Simulation summary

[r2SCAN+rVV10] sodium hexafluoroiridate(IV) (space group P3̄1m), at 5 GPa: largest spin moment on one atom = 0.598 μB
[LDA] USb2 (space group Pa-3): largest spin moment on one atom = 1.966 μB; vs expt.: USb2 (P4/nmm): ordered moment 1.88 μB (for U)
[HSE] ScVTa2O8 (space group P2): largest spin moment on one atom = 1.854 μB
[r2SCAN+D3(BJ)] LiCoCl₃ (lithium cobalt chloride) (space group Cmc2₁), collinear AFM, moments changing sign from one (001) plane to the next: largest spin moment on one atom = 2.578 μB, energy relative to the ferromagnetic start = 0.63 meV per Co atom
[HSE] MnAl₂TiO₆ (manganese aluminum titanium oxide) (space group R3), (0001) in-plane biaxial strain of -1% (remark: not the ground state): largest spin moment on one atom = 4.292 μB, energy relative to the unstrained cell = 3.064 meV/atom, mean in-plane stress, positive in tension = -5.242 GPa
[GGA-PBEsol] Sm₂NiSnO₆ (samarium nickel tin oxide) (space group P4/mmm) (remark: doubtful): largest spin moment on one atom = 5.260 μB
[LDA] KNiRhCl₆ (potassium nickel rhodium chloride) (space group P312): largest spin moment on one atom = 1.399 μB
[WC] plutonium(III) oxysulfide (space group P3̄m1), uniaxial [0001] strain of +2.4%, laterally clamped: largest spin moment on one atom = 4.594 μB
[r2SCAN-L] AmO2 (space group P42/mnm): largest spin moment on one atom = 5.198 μB, energy relative to the fluorite structure = 139.4 meV/atom
[rMS-RPBEl] Na₂MnS₂ (sodium manganese sulfide) (space group Ibam) (remark: not the ground state): largest spin moment on one atom = 4.281 μB
[SCAN+rVV10] KAgMnCl₆ (potassium silver manganese chloride) (space group P312): largest spin moment on one atom = 2.994 μB
[LDA] Mg2Cr2O7 (space group C2/m), spins up-up-down: largest spin moment on one atom = 0.892 μB, energy relative to the parallel start = -2.123 meV per Cr atom